Calculated properties

formula  symmetry  case  functional  remark  result  observed
MgMo₂O₇  P2₁, No. 4  -  DFT-r2SCAN  -  magnetization M 0.0 μB/atom  -
SnCl2F2  I4/mmm  -  rev-vdW-DF2  -  D_calc 3.11 g cm⁻³; formation energy with respect to competing phases -26 meV atom⁻¹  -
Na2BaTe2  P-3m1  (0001) surface  r2SCAN+rVV10  -  VBM depth below vacuum 4.0 eV  -
Sr₄Cu₁₃  R3̄m, No. 166  -  DFT-PBE  -  magnetization M 0.0 μB/atom  -
CIPS (CuInP₂S₆)  -  -  DFT-r2SCAN  -  computed direct gap Eg^dir 1.88 eV  -
HoRhSi₃  I4mm, No. 107  -  DFT-r2SCAN  -  average volume per atom 17 Å^3/atom  -
LaRhP  I4₁md, No. 109  -  DFT-r2SCAN  -  D_calc 7.35 g cm⁻³; formation energy with respect to competing phases -21 meV atom⁻¹; cohesive energy of the solid 5.65 eV per atom; electronic density of states at the Fermi level N(EF) 0.53 per eV per atom  -
Ti₂Os(105) surface  I4/mmm, No. 139  -  DFT-PBE  -  electron work function 4.1 eV  -
LiBC  P63/mmc  -  DFT-r2SCAN  -  average volume per atom 8 Å^3/atom  -
zircon-type LuPO₄  I4₁/amd, No. 141  -  DFT-r2SCAN  -  magnetization M 0.0 μB/atom  -
germanium-doped GaSb containing 40 mol% AlSb, with a dopant concentration of 10^20.11 cm⁻³, after growth in 10^−3 bar of hydrogen at 700 °C and anion share 0 followed by annealing at 350 °C  -  -  VASP (PBEsol with hybrid band edges)  -  log₁₀ of the valence-band hole concentration in cm⁻³ 19.90; acceptor binding energy 0.0187 eV; log₁₀(solubility/cm⁻³) 20.25; supersaturation in energy terms -0.0346 eV  -
HfO2: the (−111) surface of monoclinic HfO2 with 2 Cl, 2 F and 2 H added, structure 52a671  -  -  Ours   (PBEsol)  -  energy relative to the initial configuration 0.24 eV  -
MgCuGa  Cmcm  -  DFT-r2SCAN  -  D_calc 5.73 g cm⁻³; formation energy with respect to competing phases -14 meV atom⁻¹; cohesive energy of the solid 3.04 eV per atom; electronic density of states at the Fermi level N(EF) 0.19 per eV per atom  -
BaPtZn(101̄2) surface  P6₃/mmc, No. 194  -  r2SCAN+rVV10  -  electron work function 2.9 eV  -
Ca₂GdTaO₆  P2₁/c, No. 14  -  DFT-r2SCAN  the magnetic order is undecided  magnetization M 0.7 μB/atom  -
Si: silicon with 2 C and 1 O added, and 1 Si removed, structure 4c76c1  -  -  Ours   (PBEsol)  -  energy relative to the initial configuration -0.93 eV  -
Cs₃MgH₅  I4/mcm, No. 140  -  DFT-r2SCAN  -  average volume per atom 25 Å^3/atom  volume = 24.90 Å³/atom (diffraction)
KH4F5  I-42m  -  r2SCAN+rVV10  -  ΔEf -2.0 eV per atom  -
Tm2MgNi4In  Pmm2  -  DFT-PBEsol  -  ΔEf -0.4 eV per atom  -
PbAs2O6  P-31m  -  DFT-r2SCAN  -  high-frequency dielectric constant ε∞ (r2SCAN) 4.12  -
MgRhP  Pnma, No. 62  -  DFT-r2SCAN  -  magnetization M 0.0 μB/atom  -
Nd₂PO₂Cl  P2₁/m, No. 11  -  DFT-HSE06  4f levels left out  computed direct gap Eg^dir 0.70 eV  -
crystal of GaSe grown under hydrogen at 10^0 bar, anion share 1 and a temperature of 900 °C, with zinc doping of 10^17.9 per cm³  -  -  VASP (PBEsol with hybrid band edges)  in holes, at the solubility limit  log₁₀(doping limit/cm⁻³) 15.69  -
ScVGe  I4/mmm, No. 139  -  DFT-r2SCAN  -  magnetization M 0.0 μB/atom  -